Computed values

r2SCAN meta-GGA gives Sn6VTa5 (space group C2/m, monoclinic) an average volume per atom of 22.5 Å3/atom. MS2 gives WP2 (space group Cmc21, orthorhombic) (ε_biax = +1% in the (100) plane) a DOS within ~0.2 eV of E_F of 0.173 states/eV per atom. DFT (PBEsol) predicts that Sc4SiGeS2 (space group I-4m2) has a bulk resistivity at room temperature of 23.3 uOhm cm. DFT (PBEsol) gives NbAlO4 (space group P2/c, monoclinic) a calculated minimum vertical band gap of 3.427 eV. HSE06 hybrid DFT gives Mo2SnS6 (space group P-3m1) (on the lattice of Hf2SnS6) a calculated E_g of 0.00 eV. HSE06+D3(BJ) gives TeO2 (space group Pmc21, orthorhombic) an average volume per atom of 15.0 Å3/atom. In experiments on TeO2 (P41212), the volume is 14.70 Å³/atom (diffraction). r2SCAN meta-GGA predicts that Au2Nb (space group P6/mmm, hexagonal) (P = 12 GPa) has an average volume per atom of 16.3 Å3/atom. As measured, Au2Nb (P6/mmm) at ambient pressure has a volume of 16.89 Å³/atom (diffraction). HSE06 hybrid DFT gives Ta8CoSi3 (space group P422) (remark: without LO-TO splitting) a highest phonon wavenumber at q = 0 (without LO–TO splitting) of 442 cm^-1. DFT (PBEsol) predicts that B20 NiSi (space group P213) (-3% biaxial strain in the (001) plane, other dimensions held) (remark: without LO-TO splitting) has a highest phonon wavenumber at q = 0 (without LO–TO splitting) of 434 cm^-1. As measured, NiSi (Pnma) has a highest zone-centre phonon of 398 cm⁻¹ (film, Raman scattering at room temperature). WC gives Ta3As (space group Pm-3n, cubic) a DOS within ~0.2 eV of E_F of 0.447 states/eV per atom. HSE06 hybrid DFT predicts that InOF (space group P21/c, monoclinic) (remark: doubtful) has a calculated minimum vertical band gap of 2.782 eV. HISS predicts that AlIn4Sb5 (space group R3m, rhombohedral) has a calculated E_g of 1.04 eV. MEAM (force field) predicts that NiFe3 (space group P63/mmc, hexagonal) (remark: not the ground state) has a softest optical mode frequency at q = 0 (negative if unstable) of -77.20 cm^-1. DFT (PBEsol) gives Ga2InNAs2 (space group Cm, monoclinic) (remark: without LO-TO splitting) a highest phonon wavenumber at q = 0 (without LO–TO splitting) of 553 cm^-1. r2SCAN meta-GGA predicts that TiO2(B) (+1% strain along the [010] axis, no transverse cell relaxation) has a mean distance to the closest neighbouring atom of 1.858 angstrom, a shortest O nearest-neighbour distance of 1.766 angstrom and a distance from O to its farthest first-shell neighbor of 2.131 angstrom. r2SCAN meta-GGA gives Zn2CdMgO4 (space group P-42m, tetragonal) a lattice parameter a of 4.697 angstrom, a unit-cell parameter c of 4.645 angstrom, a volumetric mass density of 5.370 g cm⁻³ and a mean distance to the closest neighbouring atom of 2.003 angstrom. DFT (PBEsol) predicts that AlGa3PN3 (space group Pm, monoclinic) has an average volume per atom of 13.1 Å3/atom. PET-OMat-S+D3(BJ) (machine-learned potential) gives CuAuK2Te2 (space group C2/m, monoclinic) an average volume per atom of 33.8 Å3/atom. HISS gives K4SiGeP4 (space group I222, orthorhombic) (uniaxially strained by -2% along [001]) a calculated minimum vertical band gap of 2.572 eV. r2SCAN meta-GGA gives WPbCaO6 (space group P312, trigonal) (fixed SrPbWO6 cell) (remark: without LO-TO splitting) a highest phonon wavenumber at q = 0 (without LO–TO splitting) of 743 cm^-1. HSE06 hybrid DFT predicts that InPdSr (space group C2/m, monoclinic) has a calculated E_g of 0.00 eV. HSE06 hybrid DFT gives AlInCdTe4 (space group I-4, tetragonal) (fixed ZnInAlTe4 cell) a calculated E_g of 1.93 eV. SG4 predicts that BeO (space group P63/m, hexagonal) has a calculated E_g of 6.56 eV. Experimentally, BeO (P63mc) has a band gap of 10.6 eV. DFT (PBEsol) predicts that IrKTe2 (space group P63/mmc, hexagonal) has a m_h* (harmonic average over directions) of 0.645 mₑ, a G_Hill of 23.37 GPa, a Young's modulus (Voigt–Reuss–Hill average) of 60.23 GPa, a C11 of 111.4 GPa and a C12 of 43.10 GPa.